First-principles data

crystal & space group & measured & theory & volume [Å³/atom] \\
\hline
pyrochlore scandium pyrosilicate & Fd3̄m, no. 227 & Sc2Si2O7 (C2/m): volume = 11.47 Å³/atom (diffraction) & WC & 9 \\
Co-Ni-Cu compound Co₄Ni₅Cu & Cm, no. 8 & - & PBEsol & 10 \\
Sc-Zr-Rh compound ScZrRh₆ & P4/mmm, no. 123 & - & PET-OMat-S (machine-learned potential) & 15 \\
SiSbTe₃ & R3̄, no. 148 & - & rev-vdW-DF2 & 32 \\